compound  space group  system  method  remark  result  experiment
LiGaI3  P63/mcm  -  r2SCAN+rVV10  -  cell volume per atom 35.0 Å³ per atom  LiGaI3 (P21/m): volume = 34.32 Å³/atom (diffraction)
B2 NiGa  Pm-3m  -  r2SCAN meta-GGA  -  net spin moment 0.00 Bohr magnetons per atom  -
BaCaSb  P-62m  -  r2SCAN+rVV10  -  formation energy from the elements -1.06 eV atom⁻¹  -
Mn3Ti3O8  P2/c  double counting: following, kelvin: 600  PBEsol+DMFT at 600 K, paramagnetic  -  theoretical energy gap of the paramagnetic state from dynamical mean-field theory 1.1 eV; largest long-lived local moment of the paramagnet along a single axis from dynamical mean-field theory 4.8 Bohr magnetons; maximum root-mean-square z component of the instantaneous local moment in DMFT 4.84 Bohr magnetons  -
manganese(II) phosphide (Mn3P2)  P42/mcm  -  r2SCAN+rVV10  -  net spin moment 0.00 Bohr magnetons per atom  -
TlAgPb2F6  P3m1  -  DFT (PBEsol)  -  calculated density 8.01 g/cm3  -
Li5Co3O8  R-3m  -  r2SCAN meta-GGA  the magnetic order is undecided  largest atom-resolved magnetic moment 0.47 Bohr magnetons; spontaneous magnetization 0.19 T; spin polarization ratio at the Fermi energy (absolute value) 100 %; E(lowest non-FM order) − E(FM) 1 meV per magnetic atom  -
MgBe3Se4  I-42m  -  r2SCANh  -  theoretical E_g^dir 3.68 eV; calculated density 3.96 g/cm3; signed distance to the hull of all other phases (positive above) 55 meV atom⁻¹  -
HfGeTe  P4/nmm  -  r2SCAN meta-GGA  -  cell volume per atom 21.5 Å³ per atom  volume = 21.22 Å³/atom (diffraction)
KTlO2  R-3m  -  DFT (PBEsol)  -  theoretical band gap 0.96 eV  -
LiLuGa4  P-6m2  -  r2SCAN meta-GGA  -  net spin moment 0.00 Bohr magnetons per atom  -
Hg2GaF5  Immm  -  DFT (PBE)  -  net spin moment 0.00 Bohr magnetons per atom  -
AcCl2F  P63/mmc  -  optB86b-vdW  -  theoretical band gap 4.82 eV  -
MnHg4  C2/m  -  r2SCAN meta-GGA  -  net spin moment 0.00 Bohr magnetons per atom  -
Mn3Rh4Ge  I4/mmm  -  r2SCAN meta-GGA  -  cell volume per atom 13.8 Å³ per atom  -
Li2YCuAs2  P3m1  -  r2SCAN meta-GGA  -  net spin moment 0.00 Bohr magnetons per atom  -
FeCoSi2  P21  -  r2SCAN meta-GGA  -  net spin moment 0.26 Bohr magnetons per atom  -
CeFe5Al4  R-3m  -  DFT (PBE)  -  formation energy from the elements -0.20 eV atom⁻¹  -
rock-salt MoH  -  -  r2SCAN meta-GGA  -  net spin moment 0.00 Bohr magnetons per atom  -
PdPtAu  Cmcm  -  r2SCAN meta-GGA  -  cell volume per atom 15.9 Å³ per atom  -
CsLuS2  R-3m  -  r2SCAN meta-GGA  -  ion-clamped dielectric constant (r²SCAN) 4.70  -
Ba3MnNb2O9  P-3m1  -  r2SCAN+U  -  net spin moment 0.00 Bohr magnetons per atom  saturation moment per atom = 0.3267 μB (polycrystal, in a saturating field, 1.5 K, dc magnetization up to 35 T)
uranium nitride (UN)  R-3m  -  r2SCAN meta-GGA  -  largest atom-resolved magnetic moment 1.55 Bohr magnetons; spontaneous magnetization 0.00 T; spin polarization ratio at the Fermi energy (absolute value) 0.0 %; E(lowest non-FM order) − E(FM) -16.6 meV per magnetic atom  UN (NaCl type): ordered moment = 0.75 μB (for U)
ScMoReOs  F-43m  -  r2SCAN meta-GGA  -  formation energy from the elements -0.18 eV atom⁻¹  -
KBa2ScS4  Cmmm  -  HSE06 hybrid DFT  -  theoretical E_g^dir 2.86 eV  -
Be5Al  F-43m  -  DFT (PBE)  -  calculated density 2.15 g/cm3; signed distance to the hull of all other phases (positive above) 98 meV atom⁻¹; cohesive energy per atom 3.58 eV atom⁻¹; Fermi-level density of states 0.21 per eV per atom  -
RhAsTe  Pbca  -  r2SCAN+rVV10  -  theoretical band gap 0.49 eV  -
Ti6GeTe2  P-62m  -  DFT (PBEsol)  -  formation energy from the elements -0.57 eV atom⁻¹  -
TiCoGe  P-62m  -  r2SCAN meta-GGA  -  compression modulus 168 GPa  -
Ba2Rh9Zn2In6  R-3m  without spin polarization  r2SCAN meta-GGA  -  formation energy from the elements -0.39 eV atom⁻¹  -
NaCaFe4P4  P4/mmm  -  r2SCAN+rVV10  -  net spin moment 0.00 Bohr magnetons per atom  -
Pa2MnSi5  Amm2  -  r2SCAN meta-GGA  -  net spin moment 0.00 Bohr magnetons per atom  -